Calculated properties

Compound & Symmetry & Functional & Remark & Volume [Å³ per atom] & experimental value \\
\hline
AgBiSSe & P2/m, monoclinic & PET-OMat-S (machine-learned potential) & - & 24.0 & - \\
NiO$_6$PbSrW & F-43m, cubic & PET-OMat-S (machine-learned potential) & - & 12.9 & - \\
NbO$_{10}$Ta$_2$V & Pm, monoclinic & r2SCAN meta-GGA & doubtful & 11.8 & - \\
Co$_3$Fe$_2$ & I4/mmm, tetragonal & DFT (PBE) & - & 11.4 & - \\
LaIn2Ga4 & Cmm2 & PET-OMat-S (machine-learned potential) & - & 23.3 & - \\
lead telluride (PbTe) & Fm-3m, cubic & r²SCAN+rVV10 & - & 34.2 & volume 33.90 Å³/atom (diffraction) \\
Hg3ZnSeSTe2 & Cm & r2SCAN meta-GGA & - & 29.6 & - \\
BiS$_3$Sb & P2$_1$/m, monoclinic & PET-OMAD-S+D3(BJ) (machine-learned potential) & - & 23.3 & - \\
cubic CsPbBr3 & Pm-3m & r2SCAN meta-GGA & - & 41.8 & volume 40.45 Å³/atom (diffraction) \\
β-gallium selenide & P6$_3$/mmc, hexagonal & r²SCAN+D3(BJ) & - & 24.5 & volume 24.13 Å³/atom (diffraction) \\
Al2NP & P3m1 & DFT (PBEsol) & - & 14.9 & - \\
Cd$_3$S$_4$Zn & P-43m, cubic & DFT (PBE) & - & 24.5 & - \\
NbP$_3$Ta$_2$ & Amm2, orthorhombic & DFT (PBEsol) & - & 15.5 & - \\
O$_4$SnZr & I4$_1$/a, tetragonal & DFT (PBEsol) & - & 11.3 & - \\
O$_6$RuSr$_2$Ti & P4/mmm, tetragonal & MACE-MPA-0 (machine-learned potential) & - & 12.4 & - \\
B1 niobium carbide & - & DFT (PBE) & - & 11.3 & volume 11.16 Å³/atom (diffraction) \\